First-principles data

crystal; symmetry; case; functional; remark; result; measured
MgNaO2Rb; C2/c; -; AM05; -; calculated min. direct gap 2.612 eV; -
Cl2Cs2I2Pb; I4/mmm; -; PBEsol; -; calculated min. direct gap 2.265 eV; optical gap = 3.04 eV (direct, exciton absorption subtracted, UV-vis diffuse reflectance)
AgAuS; P21/m; (100) plane strained biaxially by +1%; rVV10; without LO-TO splitting; ω_max(Γ) 292 cm-1; -
graphite (C); P63/mmc; uniaxial [1-100] strain of +1%; r2SCAN+rVV10; -; cell volume per atom 8.8 Å³ per atom; unstrained C (P63/mmc): volume = 8.82 Å³/atom (diffraction)
F5InK2; P4/mmm; -; SG4; -; electron effective mass 0.68 m0; -
Bi2MgSr2; Cmc21; -; PBEsol; -; formation energy per atom -0.81 eV atom⁻¹; -
HgS3Zn2; C2; -; r2SCANh; -; calculated min. direct gap 2.602 eV; -
FNa2RbTe; P4/mmm; -; WC; -; cell volume per atom 25.6 Å³ per atom; -
Rh3P2; P-4m2; -; HSEsol; -; cell volume per atom 13.3 Å³ per atom; -
Ag2GeHgS2SeTe; P1; -; r²SCAN; doubtful: the gap is so narrow that the bands may be inverted; hole eff. mass (directional harmonic avg.) 0.707 m0; -
Br4VZn; C2/m; -; rVV10; "not the ground state; without LO-TO splitting"; ω_max(Γ) 234 cm-1; -
NaO; P63/mmc; -; PBEsol; -; "lowest optical phonon frequency at Γ (imaginary shown as negative) 99.78 cm-1; direction-averaged optical dielectric constant 2.704; orientationally averaged refractive index in the long-wavelength limit 1.644; birefringence n_∥ − n_⊥ relative to the optic axis 0.172"; -
Mn3Ni; Pm-3m; -; LAK; doubtful: a missing or small moment may come from starting with too little spin, or none; DOS near E_F (about ±0.2 eV) 1.143 states/eV per atom; -
AuCu5Ga2; I4/mmm; -; optPBE-vdW; -; cell volume per atom 13.8 Å³ per atom; -
sphalerite-type CdSe; -; (111) plane strained biaxially by +3%; r²SCAN; -; cell volume per atom 29.9 Å³ per atom; unstrained CdSe (P63mc): volume = 28.05 Å³/atom (diffraction)
perovskite F3KZn; Pm-3m; -; AFQMC; -; bulk modulus K 81 GPa; bulk modulus = 79.97 GPa (cubic perovskite, 295 K, adiabatic, from single-crystal elastic constants, ultrasonic pulse)
C2GeW4Zn; P-6m2; -; PBEsol; -; formation energy per atom 0.09 eV atom⁻¹; -
SSnTe; I212121; -; HSE06; -; calculated min. direct gap 1.928 eV; -
HgS4Zn3; P-4m2; -; PBEsol; -; cell volume per atom 20.7 Å³ per atom; -
Lu3ScZr2; P-62m; -; SevenNet-l3i5 (machine-learned potential); -; "C44 19.89 GPa; polycrystalline Poisson's ratio ν (Hill average) 0.369; longitudinal wave speed c_L in a polycrystal 3.345 km/s; polycrystalline shear wave velocity 1.525 km/s; Debye temperature from elastic wave velocities 172.8 K"; -
Ba2O6TiZr; Fm-3m; uniaxial [111] strain of -1.5%; r²SCAN; -; static k value 104.1; -
CaKO4RbSn; P2/m; (001) plane strained biaxially by -1.5%; PBEsol+D3; -; cell volume per atom 14.7 Å³ per atom; -
S2Ta; R-3m; (0001) plane strained biaxially by -0.8%; LDA; without LO-TO splitting; ω_max(Γ) 385 cm-1; unstrained S2Ta (2H, P63/mmc): highest zone-centre phonon = 404 cm⁻¹ (single crystal, 300 K, Raman spectroscopy)
As2CaCd2; P-3m1; -; LDA; -; calculated band gap 0.28 eV; -
β-BaF6Zr; -; -; PBEsol; -; static k value 11.7; -
Mo2S5Te3Ti2; P3m1; -; LDA; -; calculated band gap 0.00 eV; -
SrCaTiPtO6; I-4; -; LAK; doubtful; electron effective mass 0.42 m0; -
GeSe4Si3Ti4; I-42m; -; LDA; -; cell volume per atom 15.6 Å³ per atom; -
Ni3Si3Ti2Zr; P3m1; (0001) plane strained biaxially by -1.5%; LDA; -; cell volume per atom 14.1 Å³ per atom; -
InGaPAs; Pmm2; -; LAK; -; formation energy per atom -0.46 eV atom⁻¹; -
C3Zn2; C2/m; -; HSE06; -; electron effective mass 1.03 m0; -
Ba2CaSe3; P-3m1; -; mBJ; -; calculated band gap 2.80 eV; -